Calculations on NiPtAl14 [Cmmm] with PBE+rVV10L (remark: doubtful: it includes the strain energy of another functional's geometry) yield a formation energy per atom of -0.2 eV per atom. With SevenNet-l3i5 (machine-learned potential), we obtain for Zn6Al3GaO12 [Pm] a formation energy per atom of -1.9 eV per atom. With r2SCAN meta-GGA, we obtain for schafarzikite-type ZnSb2O4 a formation energy per atom of -1.5 eV per atom. With PET-MAD-S 1.6 (machine-learned potential), we obtain for Ga2NAs [P3m1] a formation energy per atom of -0.2 eV per atom. With DFT (PBEsol), we obtain for an isolated sheet of In2Ga2SeS3 a formation energy per atom of -0.5 eV per atom. With vdW-DF2, we obtain for an isolated sheet of Sn3SiGeC3 [P3m1] (1 layer) (remark: doubtful: it includes the strain energy of another functional's geometry) a formation energy per atom of 0.6 eV per atom. Calculations on RbH2PO4 [P21/m] with DFT (PBE) yield a formation energy per atom of -1.8 eV per atom. As measured, RbH2PO4 (I-42d) has a formation enthalpy of -2.0248 eV/atom (298 K). Calculations on 4Hb-TaSe2 with rev-vdW-DF2 yield a formation energy per atom of -0.8 eV per atom. With revPBE+D3(BJ), we obtain for ordered GaTe0.5Se0.5 [P3m1] (remark: doubtful: it includes the strain energy of another functional's geometry) a formation energy per atom of -0.4 eV per atom. Calculations on LiPdAgIn [F-43m] with MACE-MPA-0 (machine-learned potential) yield a formation energy per atom of -0.4 eV per atom. Calculations on PbBi [P21/m] with PET-OMAD-S (machine-learned potential) (remark: doubtful) yield a formation energy per atom of 0.0 eV per atom. With DFT-LDA, we obtain for SiGeO4 [P21/c] (remark: doubtful: it includes the strain energy of another functional's geometry) a formation energy per atom of -2.6 eV per atom. With DFT (PBEsol), we obtain for RuCuAl4 [R-3m] a formation energy per atom of -0.2 eV per atom. With PET-OMAD-S (machine-learned potential), we obtain for Ti3Ta3Al2C4 [P3m1] a formation energy per atom of -0.8 eV per atom. Calculations on Ge2SnN4 [Pm] with vdW-DF-cx (remark: doubtful: it includes the strain energy of another functional's geometry) yield a formation energy per atom of 0.0 eV per atom. Calculations on WMo [Ama2] with MS2 (remark: doubtful: it includes the strain energy of another functional's geometry) yield a formation energy per atom of 0.1 eV per atom. With DFT (PBE), we obtain for YInScAlN4 [Cm] a formation energy per atom of -1.0 eV per atom. With rev-vdW-DF2, we obtain for WMoSTe3 [Pm] a formation energy per atom of -0.3 eV per atom. Calculations on Bi2InSbS2Te4 [Pm] with r2SCAN+D4 (remark: doubtful: it includes the strain energy of another functional's geometry) yield a formation energy per atom of -0.3 eV per atom. With PBE+D3(BJ), we obtain for 2H-TaS2 [P63/mmc] a formation energy per atom of -1.2 eV per atom. As measured, it has a formation enthalpy of -354 kJ/mol (powder, Kubaschewski's thermochemical tables). With r2SCAN meta-GGA, we obtain for Cs3P2Br7Cl2 [Cm] a formation energy per atom of -1.3 eV per atom. With r2SCAN meta-GGA, we obtain for In3NAsSb [Cm] a formation energy per atom of 0.0 eV per atom. With r2SCAN+rVV10, we obtain for TiSn2S3Se3 [R3] (remark: doubtful: it includes the strain energy of another functional's geometry) a formation energy per atom of -0.8 eV per atom. With r2SCAN+rVV10, we obtain for orthorhombic WTe2 (remark: doubtful: it includes the strain energy of another functional's geometry) a formation energy per atom of -0.1 eV per atom. In the lab, it shows a formation enthalpy of -38 kJ/mol, or -0.131 eV/atom (single crystal, 298.15 K, fluorine combustion calorimetry). With SevenNet-l3i5+D3(BJ) (machine-learned potential), we obtain for Y2ScInF12 [I-42m] a formation energy per atom of -3.7 eV per atom. Calculations on BaGaSn4 [P3m1] with rVV10 (remark: doubtful: it includes the strain energy of another functional's geometry) yield a formation energy per atom of -0.3 eV per atom. With r2SCAN meta-GGA, we obtain for zinc blende GaAs [F-43m] a formation energy per atom of -0.5 eV per atom. Measurements on GaAs (F-43m) find a formation enthalpy of -71 kJ/mol (298 K). Calculations on GdScO3 [P-3m1] with DFT (PBE) yield a formation energy per atom of -3.4 eV per atom. With PBEsol+D3(BJ), we obtain for Mg5ZnO6 [P31m] (remark: doubtful: it includes the strain energy of another functional's geometry) a formation energy per atom of -2.5 eV per atom. Calculations on Bi4S4I3Cl [Pm] with r2SCAN+D3(BJ) yield a formation energy per atom of -0.7 eV per atom. With PET-MAD-S 1.6 (machine-learned potential), we obtain for MgHgIn4S8 [F-43m] a formation energy per atom of -0.9 eV per atom. Calculations on an isolated sheet of In4TeSeS2 [Cm] (1 layer) with PET-MAD-S 1.6+D3(BJ) (machine-learned potential) yield a formation energy per atom of -0.6 eV per atom.